compound; space group; case; functional; remark; result; measured
Pb2Sb3AsO12; P312, no. 149; -; SevenNet-l3i5 (machine-learned potential); -; average volume per atom 15 Å3/atom; -
Sc3CuRu2; P-3m1, no. 164; -; PET-MAD-S 1.6 (machine-learned potential); -; E_form -0.6 eV per atom; -
SiSe2 (silicon diselenide); C2/c, no. 15; selenium-site sulfur, 1 in every 24 substituted; HSE06@PBE; -; "computed largest gap near E_F 2.639 eV; computed HOMO-LUMO energy gap ΔE_HL 2.639 eV"; undoped SiSe2 (phase not stated): band gap = 2.4 eV
ZrHfSi2; P21/m; -; PBEsol; -; shortest nearest-neighbor distance 2.451 Å; -
PbBi(110) surface; P4/mmm, no. 123; film thickness 10.0 Å; r²SCAN+SOC; doubtful; density of states within about 0.2 eV of the Fermi energy 0.579 states/eV per atom; -
argutite (germanium dioxide); -; (100) facet, film thickness 4.4 Å; PBE; -; conduction band minimum below the vacuum level 6.2 eV; -
Sr2N (strontium subnitride); R-3m, no. 166; (11-20) facet, film thickness 9.5 Å; r²SCAN+D3(BJ); -; density of states within about 0.2 eV of the Fermi energy 0.354 states/eV per atom; -
B2 CoTi(110) surface; Pm-3m, no. 221; film thickness 12.7 Å; PBE; -; spin polarisation in the vicinity of the Fermi level 32.94 %; -
Ti2CoCu(010) surface; P2_1/m, no. 11; film thickness 6.0 Å; PBEsol; -; computed energy band gap 0.0 eV; -
ordered MgSn0.5Si0.5N2(100) surface; I-4, no. 82; film thickness 4.7 Å; PBE; -; "average nearest-neighbor distance 1.904 Å; extent of the slab's atomic coordinates along the surface normal 2.549 Å; shortest nearest-neighbor distance 1.752 Å"; -
ilmenite-type zinc metastannate(0001) surface; -; film thickness 14.0 Å; PET-OMAD-S (machine-learned potential); -; surface formation energy 0.5 J/m^2; -
face-centered cubic cobalt(110) surface; -; film thickness 6.2 Å; LDA; -; magnetization M 1.7 μ_B/atom; -
Ba2ScTaO6; Amm2, no. 38; -; SevenNet-l3i5+D3(BJ) (machine-learned potential); -; B_0 127 GPa; -
HfSeTe; P3m1, no. 156; sheet, 2 monolayers; LDA (VWN); -; density of states within about 0.2 eV of the Fermi energy 0.239 states/eV per atom; -
CoNi2Si6(100) surface; Immm, no. 71; film thickness 5.7 Å; PET-OMat-S (machine-learned potential); -; surface formation energy 1.4 J/m^2; -
alpha-LiFeO2-type lithium indium oxide(110) surface; -; film thickness 9.2 Å; r²SCAN; -; conduction band minimum below the vacuum level 3.6 eV; -
ordered Ge0.5SiSn0.5C; I-4m2, no. 119; -; MACE-MPA-0 (machine-learned potential); "doubtful: it relaxed to a cell whose proportions differ from the given one's by over 8%; without LO-TO splitting"; highest-frequency Γ mode without LO–TO splitting 571 cm-1; -
TaC (tantalum carbide); F-43m, no. 216; -; LDA; -; B_0 252 GPa; TaC (Fm-3m): bulk modulus = 330 GPa (298 K, isothermal)
SnGeS2; -; sheet; PBE0@PBE; -; computed energy band gap 2.1 eV; -
VSe2; P-3m1; sheet, 1 layer; PBE+D3(BJ); not the ground state; cleaving energy 0.6 J/m^2; -
Li2MgPb; P63/mmc; (0001) surface, 17.3 Å film; PBEsol; -; "average nearest-neighbor distance 2.846 Å; extent of the slab's atomic coordinates along the surface normal 15.35 Å; shortest nearest-neighbor distance 2.779 Å"; -
corundum-type indium oxide; -; indium-site cadmium, 1 in every 12 substituted; PBEsol; -; "lattice parameter a 5.528 Å; lattice parameter c 14.59 Å; avg. dopant–NN distance (6 neighbors) 2.271 Å; relative change in volume per atom 0.668 %"; -
ordered CuGa0.5Al0.5O2; P-3m1, no. 164; -; WC; -; "computed largest gap near E_F 1.356 eV; computed HOMO-LUMO energy gap ΔE_HL 1.356 eV"; CuGa0.5Al0.5O2 (alloy, R-3m): band gap = 2.84 eV (optical absorption)
ordered In0.8Ga0.2Sb(100) surface; I-4m2, no. 119; film thickness 4.6 Å; r²SCAN; -; "average nearest-neighbor distance 2.746 Å; extent of the slab's atomic coordinates along the surface normal 3.109 Å; shortest nearest-neighbor distance 2.611 Å"; -